- ordered W0.5Mo0.5O3, 2D sheet, +2% uniaxial strain in its plane, at right angles to a shortest lattice vector: WC (remark: doubtful) valence band maximum below the vacuum level 8.89 eV
- TiV (P-6m2, no. 187): MS2 E_f 0.22 eV/atom
- Zr4RuPt3Si4 (Pm, no. 6): SevenNet-l3i5 (machine-learned potential) E_f -1.11 eV/atom
- Zn3P2 (Ia-3, no. 206): r2SCAN+D4+SOC calculated band gap 0.61 eV; vs observed: Zn3P2 (P42/nmc): band gap 1.5 eV
- rhombohedral double perovskite Ba2BiTaO6, +2% uniaxial strain along [0001], other dimensions held: PBE0@PBE calculated lowest direct band-gap energy E_dir 4.496 eV; vs observed: Ba2BiTaO6 (R-3): band gap 3.2 eV (film, 40 nm, optical absorption)
- CsCl-type RuAl: revPBE (remark: without LO-TO splitting) top zone-centre optical mode 309 cm^-1
- ordered Sr0.5Ca0.5CdO2 (P4/mmm, no. 123): GGA-PBEsol E_f -1.78 eV/atom
- ordered GaTe0.5Se0.5 (P6_3mc, no. 186), +3% biaxial strain in the (0001) plane: PET-MAD-S 1.6+D3(BJ) (machine-learned potential) min. optical phonon freq. at Γ (imag. as negative) 18.49 cm^-1
- Ce3TiO8 (P4/mmm): r2SCAN0 calculated lowest direct band-gap energy E_dir 3.797 eV
- chalcopyrite CuGaSe2 (I-42d, no. 122), +0.75% biaxial strain in the (001) plane: PET-OMat-S (machine-learned potential) E(ε) − E(0) 0.578 meV per atom, mean in-plane normal stress in the tension-positive convention 0.547 GPa
- MgCu2-type ZrV2, -2.4% biaxial strain in the (001) plane: AM05 mean atomic volume 15.9 Å³/atom; vs observed: unstrained ZrV2 (Fd-3m): volume 17.23 Å³/atom (diffraction)
- Mg5HgSTe2Se3 (Cm, no. 8), +2.4% biaxial strain in the (100) plane: GGA-PBEsol cell length a 15.47 Å, lattice parameter b 4.419 Å, c lattice constant 10.47 Å, density 4.094 g/cm^3, avg. NN distance rNN 2.598 Å, shortest bond length from S to its first coordination sphere 2.496 Å